Q: What does DD-RSH-CAM give for C6H6Br2N2O [P-1] (on the lattice of C6H6I2N2O)?
A: The theoretical bandgap energy is 5.93 eV.

Task: estimate the HSE12s result for Cu5 Ir1 [R32] (under biaxial strain of -2.25% in the (10-10) plane).
Answer: theoretical bandgap energy 0.00 eV

Task: estimate the TPSS result for RuP [Pnma] (at 8 GPa).
Answer: theoretical bandgap energy 0.00 eV

Task: estimate the HSE06 result for S2 Y1 [C2/m] (fixed LuS2 cell).
Answer: theoretical bandgap energy 2.76 eV

Q: What does HSE06 give for LuBiO4 [P2/c]?
A: The theoretical bandgap energy is 1.89 eV.

Task: estimate the HSE06 result for NiAlAsSe [R3m] (on the lattice of ZnAlAsSe).
Answer: theoretical bandgap energy 0.00 eV

Task: estimate the HSE06 result for Hf5 N6 Sc1 [C2/m] (at a pressure of 4 GPa).
Answer: theoretical bandgap energy 0.00 eV

Q: What does r²SCAN give for Cd1 Mg2 S4 Zn1 [P1]?
A: The theoretical bandgap energy is 2.66 eV.

Task: estimate the HSE06 result for Ag7 In1 [Fm-3m].
Answer: theoretical bandgap energy 0.00 eV

Q: What does r2SCAN-L give for Co1 Pt1 W2 [Pmmm] (fixed W2IrPt cell)?
A: The theoretical bandgap energy is 0.00 eV.

Task: estimate the PBEsol result for Ca4 Hf3 O10 [I4/mmm] (fixed Sr4Hf3O10 cell) (remark: doubtful: two programs disagree under PBEsol).
Answer: theoretical bandgap energy 3.52 eV

Task: estimate the PBEsol result for rutile WO2 [P42/mnm] (-0.5% biaxial strain in the (100) plane).
Answer: theoretical bandgap energy 0.00 eV

Task: estimate the r2SCANh result for Al1 As1 In2 P2 [P3m1] (under biaxial strain of -1.6% in the (0001) plane).
Answer: theoretical bandgap energy 1.56 eV

Q: What does HSE06 give for MgMnCoPt [F-43m] (on the lattice of MgMnRhPt)?
A: The theoretical bandgap energy is 0.00 eV.

When In6 S7 (P21/m) is measured, the band gap is 0.93 eV (optical band-edge spectroscopy).
Task: estimate the r²SCAN result for In6 S7 [P21/m].
Answer: theoretical bandgap energy 0.46 eV

Q: What does HSE12s+SOC give for Hf1 O1 [P-62m] (-3% uniaxial strain parallel to [11-20])?
A: The theoretical bandgap energy is 0.49 eV.